Computed values

[DFT-LDA] SbTe2Se3 (Pm) (remark: doubtful: it includes the strain energy of another functional's geometry): formation energy from the elements = -0.04 eV atom⁻¹
[optPBE-vdW] Ti6Ge2Si (P-62m): volume = 16.3 A^3/atom
[MN15] LiHSe (Cc), uniaxial [001] strain of +1.6%: calculated lowest direct bandgap = 4.998 eV, σ (uniaxial, tension positive) = 0.389 GPa
[GGA-PBEsol] Cu3Au-type TiPt3, uniaxial [111] strain of -1% (remark: without LO-TO splitting): highest-frequency Γ mode without LO–TO splitting = 183 1/cm
[HSE06 hybrid DFT] AgAlS2 (R3m) (remark: doubtful: it includes the strain energy of another functional's geometry): formation energy from the elements = -0.80 eV atom⁻¹
[PET-OMat-S (machine-learned potential)] PdNiSn (P4/nmm) (remark: without LO-TO splitting): highest-frequency Γ mode without LO–TO splitting = 231 1/cm
[B3LYP] SiC (Imm2), at 2 GPa: calculated energy gap = 1.78 eV; vs experiment: SiC (phase not stated) at ambient pressure: band gap 3.25 eV
[GGA-PBEsol] MgBeSe2 (Cm): hole conductivity effective mass (directional harmonic mean) = 0.465 m_e
[r2SCAN meta-GGA] CsMgZn3As3 (Pmm2): lowest optical phonon frequency at Γ (imaginary shown as negative) = 46.15 1/cm
[MS1] ferroelectric LiTaO3 (R3c), +1.5% uniaxial strain along [0001]: volume = 10.7 A^3/atom; vs experiment: unstrained LiTaO3 (R3c): volume 10.57 Å³/atom (293 K, diffraction)
[GGA-PBEsol] NbCoCu4 (F-43m): lowest optical phonon frequency at Γ (imaginary shown as negative) = 79.76 1/cm
[r2SCAN+rVV10+SOC] VPd2 (Immm): volume = 14.0 A^3/atom; vs experiment: volume 14.18 Å³/atom (diffraction)
[PET-OMAD-S (machine-learned potential)] MgSO4 (I41/amd): K0 = 94 GPa; vs experiment: MgSO4 (Cmcm): bulk modulus 64.11 GPa (neutron powder diffraction to 6.4 GPa at room temperature)
[r2SCAN+SOC] Au3Si (P63/mmc): volume = 17.3 A^3/atom
[r2SCAN+D3(BJ)-ATM+SOC] palmierite-type Ba3V2O8, uniaxial [1-100] strain of -0.75%: volume = 15.7 A^3/atom; vs experiment: unstrained Ba3V2O8 (R-3m): volume 15.88 Å³/atom (diffraction)
[HSE06 hybrid DFT] YAu5 (P-62m): volume = 19.1 A^3/atom
[r2SCAN meta-GGA] ordered Ba0.75Ca0.25 (Fm-3m), with the lattice vectors of Ba3Sr: average nearest-neighbour interatomic distance = 4.334 angstrom, average distance from the Ca site to its 8 nearest neighbors = 4.334 angstrom
[HSE06 hybrid DFT] KCaBr3 (Cmcm), -2.25% (001) biaxial strain, out-of-plane dimension fixed: calculated energy gap = 5.79 eV
[DD-RSH-CAM] ordered Mg0.5Zn0.5BeSe2 (I-4): calculated energy gap = 4.09 eV
[vdW-DF3-opt2] W3Te4 (P63/m), with the lattice vectors of Nb3Te4: near-Fermi-level density of states (DOS, window half-width ≈ 0.4 eV) = 0.730 states/eV per atom
[GGA-PBEsol] MgY2O4 (Cmcm): calculated lowest direct bandgap = 3.369 eV
[GGA-PBEsol] CdY2PbO6 (R3) (remark: doubtful): hole conductivity effective mass (directional harmonic mean) = 2.219 m_e
[r2SCAN meta-GGA] ZnS (P3m1), +5.4% shear strain between [0001] and [1-100]: total energy per atom referenced to zero strain = 5.389 meV/atom, shear stress τ = 1.629 GPa
[HLE17] Ti3Ru (Immm), -1% isotropic strain within the (001) plane: near-Fermi-level density of states (DOS, window half-width ≈ 0.2 eV) = 1.258 states/eV per atom, average vF = 2.570 10⁵ m/s
[HSE06 hybrid DFT] Sr6Bi3IBr2 (C2/m): shortest Sr nearest-neighbour distance = 3.258 angstrom, longest Sr bond length in the first coordination shell = 3.567 angstrom
[HSE06 hybrid DFT] ZnO2 (Pa-3), -1.5% biaxial strain in the (001) plane: calculated energy gap = 4.41 eV; vs experiment: ZnO2 (Pa-3): band gap 4.5 eV (nanostructure, optical measurement)
[PET-MAD-S 1.6 (machine-learned potential)] AlBN2 (P-4m2) (remark: without LO-TO splitting): highest-frequency Γ mode without LO–TO splitting = 961 1/cm
[TM] ScAg2Ga (P4/mmm): volume = 18.0 A^3/atom
[DFT-LDA] Fe6MnPdB4 (Amm2) (remark: doubtful: it includes the strain energy of another functional's geometry): formation energy from the elements = -0.24 eV atom⁻¹
[PET-OMat-S (machine-learned potential)] ordered AlP0.75As0.25 (P-4m2) (remark: without LO-TO splitting): highest-frequency Γ mode without LO–TO splitting = 454 1/cm
[HSE06 hybrid DFT] KNaCdS2 (I-4m2): electron effective mass m* = 0.26 m_e
[r2SCAN meta-GGA] BaAl2O4 (Ama2): lowest optical phonon frequency at Γ (imaginary shown as negative) = 35.19 1/cm, mean high-frequency relative permittivity = 2.869, long-wavelength refractive index n∞ averaged over polarisation directions = 1.694; vs experiment: BaAl2O4 (P63): refractive index 1.683 (at 589 nm)